Pt₂Co₂SiGe₃ in Pm, no. 6
functional: r²SCAN+rVV10
remark: doubtful: it includes the strain energy of another functional's geometry
formation energy: -0.40 eV/atom

BaPbRu₂O₆ in Imm2, no. 44
functional: MACE-MPA-0 (machine-learned potential)
formation energy: -1.46 eV/atom

PbHgS₂ in Amm2, no. 38
functional: vdW-DF-cx
formation energy: -0.54 eV/atom

LaNbN₂Br₂ in Pmm2, no. 25
functional: rVV10
remark: doubtful: it includes the strain energy of another functional's geometry
formation energy: -1.41 eV/atom

SnPbS₂ in P4/mmm, no. 123
functional: DFT (r2SCAN)
formation energy: -0.53 eV/atom

PtCuGe₂ in Pnnm, no. 58
functional: PET-OMat-S (machine-learned potential)
formation energy: -0.23 eV/atom

VSnS₃Se in P3m1, no. 156
functional: DFT-PBE
remark: doubtful: it includes the strain energy of another functional's geometry
formation energy: -0.49 eV/atom

GaAlS₃ in C2/m, no. 12
functional: DFT (r2SCAN)
remark: doubtful: it includes the strain energy of another functional's geometry
formation energy: -1.00 eV/atom

RuCoSn₈ in I-4c2, no. 120
functional: vdW-DF-cx
formation energy: -0.06 eV/atom

CoFe in R-3m, no. 166
functional: DFT-PBE
remark: doubtful: it includes the strain energy of another functional's geometry
formation energy: 0.09 eV/atom

CoPt in Pm-3m, no. 221
functional: LAK
remark: doubtful: it includes the strain energy of another functional's geometry
formation energy: -0.12 eV/atom
measured: CoPt (P4/mmm): formation enthalpy -25 kJ/mol, or -0.13 eV/atom (thermochemical compilation)

MnPdCoPt₅ in Pmm2, no. 25
functional: DFT-PBEsol
formation energy: -0.14 eV/atom

FeMnNi in I4mm, no. 107
functional: DFT-PBE
remark: not the ground state
formation energy: 0.07 eV/atom

Ge₅Si₇ in Cm, no. 8
functional: PET-OMat-S (machine-learned potential)
formation energy: 0.02 eV/atom

HfTi₂NiSi₄ in Pm, no. 6
functional: PET-OMat-S (machine-learned potential)
formation energy: -0.54 eV/atom

CsSn in Cmcm, no. 63
functional: DFT-PBE
remark: doubtful: it includes the strain energy of another functional's geometry
formation energy: -0.20 eV/atom

ordered Ga₀.₅Al₀.₅Ni in Fm-3m, no. 225
functional: DFT-PBEsol
formation energy: -0.55 eV/atom

K4Ga4SSe7 in P3m1
functional: DFT (r2SCAN)
remark: doubtful: it includes the strain energy of another functional's geometry
formation energy: -0.15 eV/atom

CaSc₂TiO₆ in Imm2, no. 44
functional: DFT (r2SCAN)
remark: doubtful: it includes the strain energy of another functional's geometry
formation energy: -3.52 eV/atom

InAg3Li4S4 in P-43m
functional: MACE-MPA-0 (machine-learned potential)
formation energy: -0.60 eV/atom

ordered Ga₀.₅Al₀.₅As in P3m1, no. 156
functional: PBE+D3
formation energy: -0.41 eV/atom

Zr₅Al₂C₃ in R-3m, no. 166
functional: DFT-PBEsol
formation energy: -0.77 eV/atom

WPCl in P-6m2
functional: PBE+D3(BJ)
formation energy: 0.01 eV/atom

AgAl in P-6m2
functional: BLYP
formation energy: -0.05 eV/atom